| formula | symmetry | experimental value | theory | remark | result |
|---|---|---|---|---|---|
| W2MoO7 | P21/c | - | r2SCAN+U+rVV10 | - | largest atomic magnetic moment 1.69 μB; net magnetization 0.40 T; magnitude of the spin polarization at the Fermi level 99 %; ferromagnetic stabilization energy relative to the lowest competing magnetic order 25 meV per magnetic atom |
| RbTlFeCrVO5(PO4) | #12 | - | r2SCAN+U | - | largest atomic magnetic moment 3.96 μB; net magnetization 0.00 T; ferromagnetic stabilization energy relative to the lowest competing magnetic order -29.8 meV per magnetic atom |
| Zr6CoIn2 | P-62m | - | r²SCAN | the magnetic order is undecided | largest atomic magnetic moment 0.14 μB; net magnetization 0.10 T; magnitude of the spin polarization at the Fermi level 7 % |
| BaLa5Ir3 | #12 | - | r²SCAN | - | largest atomic magnetic moment 0.20 μB; net magnetization 0.00 T; magnitude of the spin polarization at the Fermi level 0.00 %; ferromagnetic stabilization energy relative to the lowest competing magnetic order -5 meV per magnetic atom |
| LaNiInRuO6 | #146 | - | r2SCAN+U | - | largest atomic magnetic moment 1.66 μB; net magnetization 0.00 T; ferromagnetic stabilization energy relative to the lowest competing magnetic order -38 meV per magnetic atom |
| CoAl2 | #62 | - | r²SCAN | the magnetic order is undecided | largest atomic magnetic moment 0.47 μB; net magnetization 0.14 T; magnitude of the spin polarization at the Fermi level 31 %; ferromagnetic stabilization energy relative to the lowest competing magnetic order 4 meV per magnetic atom |
| Mo3Mn | #123 | - | r²SCAN | - | largest atomic magnetic moment 3.08 μB; net magnetization 0.36 T; magnitude of the spin polarization at the Fermi level 20 %; ferromagnetic stabilization energy relative to the lowest competing magnetic order 118 meV per magnetic atom |
| mcconnellite (cuprous chromite) | - | ordered moment 2.8 μB (for Cr, give or take 0.2, the largest moment of an elliptical helix, at 5 K, by neutron diffraction, on a single crystal) | r2SCAN+U+rVV10 | - | largest atomic magnetic moment 2.42 μB; net magnetization 0.00 T; ferromagnetic stabilization energy relative to the lowest competing magnetic order -10 meV per magnetic atom |